- LaFeS3 (R3m, #160), P = 4.5 GPa: BLYP magnetization M 0.00 μB/atom
- Li2ScCoF7 (Imma): PBE+U magnetization M 0.00 μB/atom
- Fe4S3Te (P4mm, #99), +1% equibiaxial strain in (001): vdW-DF magnetization M 0.00 μB/atom
- BaYMn2O5 (P4/mmm): BLYP (remark: not the ground state) magnetization M 0.86 μB/atom [experiment: BaYMn2O5 (P4/nmm): saturation moment per atom = 0.1056 μB (powder, magnetization)]
- HfNb2Fe2Al6 (Pmmn): PBE magnetization M 0.31 μB/atom
- Co3V4Sn4 (P3m1): PBEsol (remark: doubtful) magnetization M 0.16 μB/atom
- Fe3CoNi8 (P2/m, #10), ε_[001] = +2.25%, uniaxial: rVV10 magnetization M 1.25 μB/atom
- CrWN2 (P-6m2): SCAN (remark: not the ground state) magnetization M 0.46 μB/atom
- CsMo2O6 (Fd-3m, #227): PBE magnetization M 0.11 μB/atom
- Cs2MnF6 (Fm-3m, #225), at the lattice parameters of Rb2MnF6: PBEsol magnetization M 0.33 μB/atom
- LaRu3Pb2 (P6/mmm), at 1.5 GPa: PBEsol magnetization M 0.10 μB/atom
- cubic perovskite KMnF3 (Pm-3m, #221), ferromagnetic (001) planes stacked antiferromagnetically: rev-vdW-DF2+U magnetization M 0.00 μB/atom
- Cr5FeSe3Te3 (P3m1, #156): PBE magnetization M 1.49 μB/atom
- Co2NiAgAl4 (Pmmm, #47), uniaxial [100] strain of -1.5%, laterally clamped: PBEsol magnetization M 0.11 μB/atom
- ScMnBC (P4mm): rVV10 magnetization M 0.28 μB/atom
- LaMn2Li3 (P6/mmm), +2.4% uniaxial strain along [1-100], other dimensions held: PW91 magnetization M 0.00 μB/atom